Computed values

Cu₂Te₂Se (space group P-1) | r²SCAN | volume: 24 Å³/atom
BiSn₂Rh₃ (space group P-62m) | r²SCAN | volume: 20 Å³/atom
magnesium peroxide (space group Pnnm) | r²SCAN | volume: 10 Å³/atom
Ti₂LuB₄C (space group R-3m) | r²SCAN | volume: 10 Å³/atom
Ir₄VNb₂TaGe₄ (space group Pmm2) | r²SCAN | volume: 17 Å³/atom
AlSb (space group Pm-3n) | r²SCAN | volume: 37 Å³/atom; vs observed: AlSb (F-43m): volume 28.86 Å³/atom (diffraction)
InCsP (space group C2/m) | r²SCAN | volume: 32 Å³/atom
rock-salt BaTe (space group Fm-3m) | r²SCAN | volume: 44 Å³/atom; vs observed: volume 42.62 Å³/atom (diffraction)
Rh₂SiAsPTe (space group P2₁) | HSEsol | volume: 17 Å³/atom
ScGe (space group Pnma) | r²SCAN | volume: 19 Å³/atom
Ta₂AlO₆ (space group P4₂/mnm) | r2SCAN+rVV10 | volume: 11 Å³/atom
SnHfPb₂O₆ (space group R3) | r2SCAN+rVV10 | volume: 16 Å³/atom
LiPtAl2 (space group Fm-3m) | r²SCAN | volume: 14 Å³/atom; vs observed: volume 13.44 Å³/atom (diffraction)
In3Te2Se2 (space group C2/m) | r2SCAN+rVV10 | volume: 28 Å³/atom
SnTiF₆ (space group C2) | r²SCAN | volume: 15 Å³/atom
VLiK₂O₄ (space group P2₁/c) | GGA-PBEsol | volume: 16 Å³/atom; vs observed: VLiK2O4 (C2/m): volume 15.24 Å³/atom (diffraction)
magnesium telluride (space group P4₂/mnm) | r2SCAN+rVV10 | volume: 35 Å³/atom; vs observed: MgTe (P63mc): volume 32.42 Å³/atom (diffraction)
ZrBe₂Ba₂O₆ (space group R-3m) | r²SCAN | volume: 13 Å³/atom
Ti₃Mn₂GeO₁₂ (space group C2/m) | r2SCAN+U | volume: 10 Å³/atom
terbium orthoferrite (space group R3c) | r2SCAN+U | volume: 12 Å³/atom; vs observed: TbFeO3 (Pnma): volume 11.39 Å³/atom (diffraction)
Os₄Te₃Se₅ (space group Pm) | r2SCAN+rVV10 | volume: 20 Å³/atom
Sc₅As₄Se (space group I4/m) | r²SCAN | volume: 20 Å³/atom
Ni₄YLaAs₄ (space group P4/mmm) | r²SCAN | volume: 17 Å³/atom
nickel metavanadate (space group C2/m) | r²SCAN | volume: 11 Å³/atom; vs observed: NiV2O6 (P-1): volume 10.88 Å³/atom (diffraction)